Calculated properties

When the SnAgSb (110) surface (space group F-43m) (slab thickness = 7.1 Å) is calculated with HISS, the computed minimum direct energy gap is 0.744 eV.
We ran HISS on the SnCdS2 (11-20) surface (space group P6_3mc) (slab thickness = 6.0 Å) and found that its computed minimum direct energy gap is 2.731 eV.
When VTaO5 (space group P4/n) is calculated with sX-LDA, the computed minimum direct energy gap is 3.120 eV.
When a 2D sheet of Ga2TeSe (space group P6_3mc) (number of layers: 1) is calculated with evGW0@r²SCAN, the computed minimum direct energy gap is 2.943 eV. In the lab, GaTe0.5Se0.5 (alloy, monoclinic, C2/m) shows a band gap of 1.8 eV (nanostructure, photoluminescence).
When SnCd2O4 (space group C2/m) is calculated with HISS+SOC, the computed minimum direct energy gap is 2.880 eV and the hole effective mass (harmonic mean over directions) is 1.502 m₀.
We ran HSE12s on a film, in (110) orientation, of IrTiO4 (thickness ≈ 9 Å, indexed as {100} in the underlying tetragonal cell) (remark: doubtful) and found that its computed minimum direct energy gap is 0.350 eV.
When the LuCsTe2 (11-20) surface (space group R-3m) (slab thickness = 4.4 Å) is calculated with r²SCAN, the computed minimum direct energy gap is 2.574 eV.
When the (100) surface of BiInSe3 (space group Pnma) (9.8 Å film) is calculated with HISS, the computed minimum direct energy gap is 1.775 eV.
When Zn3Mg2Se2Te3 (space group R3m) is calculated with HSE06, the computed minimum direct energy gap is 1.607 eV.
We ran HISS on GeSi3C (space group R-3m) (remark: doubtful) and found that its computed minimum direct energy gap is 0.253 eV.
We ran r²SCAN on the (010) surface of CdSnO3 (space group P21/m) (6.5 Å film) and found that its computed minimum direct energy gap is 1.510 eV. In experiments on bulk CdSnO3 (Pnma), the optical gap is 3.0 eV (at an unstated temperature).
We ran HSE06 on Cd3MgSe3Te (space group P3m1) and found that its computed minimum direct energy gap is 1.168 eV and its hole effective mass (harmonic mean over directions) is 0.345 m₀.